| Crystal | Symmetry | System | lab value | Method | Remark | Result |
|---|---|---|---|---|---|---|
| YSeO3F | P2_1/c, #14 | P replacing O (PO) (3-fold site), site fraction 1/12 | - | HSE06 | doubtful: the result may have an error that comes from the set-up or the analysis | largest spin moment on one atom 0.418 μB |
| Ba3In2O4S2 | I4/mmm | - | - | optPBE-vdW | doubtful: it includes the strain energy of another functional's geometry | formation energy -2.1 eV per atom |
| Ba3Cu2O6 | I4/mmm | (101) surface, 7.7 Å film | - | vdW-DF-cx | doubtful: it includes the strain energy of another functional's geometry | surface energy 1.0 J/m² |
| K4AuCuP2 | C2/m, #12 | - | - | r2SCAN | - | elastic Debye temperature 208.2 K |
| B19 TiPt | Pmma | - | TiPt (Pm-3m): volume = 16.26 Å³/atom (diffraction) | PET-MAD-S 1.6 (machine-learned potential) | - | volume 15 Å³ per atom |
| Ra4Mg4Sb3PH4 | P3m1, #156 | - | - | PET-MAD-S 1.6 (machine-learned potential) | - | formation energy -0.8 eV per atom |
| TiZnIn2 | P4/mmm, #123 | Mn replacing Ti (MnTi), x_Mn = 25% | - | r2SCAN | - | lattice constant a 4.269 Å; lattice constant c 4.124 Å; mean distance from the doped site to its 12 nearest neighbours 2.983 Å; change in volume per atom 1.349 % |
| Ba2PtZn3Ga4 | P-4m2, #115 | neutral Ba self-interstitial (Ba_i), 30-atom supercell | - | SOGGA11 | - | density of states within about 0.4 eV of the Fermi level 0.500 states/eV per atom |
| ordered GaTe0.5S0.5 | - | atomically thin sheet | - | PBEsol | - | ionization potential 5.5 eV |
| Li2PbO3 (lithium metaplumbate) | C2/c, #15 | (010) surface plane, 4.6 Å thick film | - | HSEsol | - | ionization potential 6.2 eV |
| Al2B5N7 | Cm, #8 | Sn replacing Al (SnAl), site fraction 1/6 | - | HSE06 | doubtful: the cells may differ in a second way, such as a distortion that only some of them made, so their differences needn't come from the stated change | calculated widest gap near the Fermi level 2.233 eV; calculated gap between filled and empty levels 0.000 eV |
| NbAu2 | P6/mmm, #191 | In replacing Au (InAu), site fraction 1/18 | - | optB88-vdW | - | density of states within about 0.4 eV of the Fermi level 0.586 states/eV per atom |
| (100)-oriented Y2IrGe surface | P2_1/m, #11 | 10.7 Å thick film | - | optPBE-vdW | - | work function 3.8 eV |
| Na2LiAu3 | P6_3/mmc, #194 | Ag replacing Na (AgNa), site fraction 1/12 | - | PET-OMAD-S (machine-learned potential) | - | substitution energy 0.6 eV |
| BaIrGaO6 | P312, #149 | - | - | PBEsol | - | density of states within about 0.2 eV of the Fermi level 0.718 states/eV per atom; shear modulus (Hill average) 30.46 GPa; Young's modulus (Hill average) 81.91 GPa; elastic constant C11 176.4 GPa; elastic constant C12 98.58 GPa; elastic constant C13 54.11 GPa |
| (10-10)-oriented CsKNaP surface | P-3m1, #164 | 13.5 Å thick film | - | HSE06 | - | surface energy 0.4 J/m² |